Simulation summary

- η-Zn2Mg: PBEsol formation energy -0.1 eV/atom; vs observed: formation enthalpy -32.7 kJ/mol (298 K, tin solution calorimetry)
- BST50 [R3m]: r2SCAN (remark: doubtful: it includes the strain energy of another functional's geometry) formation energy -3.5 eV/atom
- Sn2TiS6 [C2/m], ultrathin sheet, number of layers: 1: r2SCAN+D3(BJ) formation energy -0.8 eV/atom
- TaNb3O8 [Cmmm]: PBEsol formation energy -2.6 eV/atom
- PtZrSe4, ultrathin sheet: PBE formation energy -0.8 eV/atom
- MnW [Cmm2]: MACE-MPA-0 (machine-learned potential) formation energy 0.1 eV/atom
- ordered In0.75Ga0.25Te [I422]: r2SCAN formation energy -0.3 eV/atom
- Al3As2P [Cc]: PET-OMat-S (machine-learned potential) formation energy -0.5 eV/atom
- zinc-blende SiGe [F-43m]: LDA formation energy 0.0 eV/atom
- Al3InGa2P3As3 [Cm]: PBEsol formation energy -0.4 eV/atom
- Pt4Ir [I4/m]: LDA (remark: doubtful: it includes the strain energy of another functional's geometry) formation energy 0.1 eV/atom
- YKS2 [R-3m]: PBEsol (remark: doubtful: it includes the strain energy of another functional's geometry) formation energy -1.9 eV/atom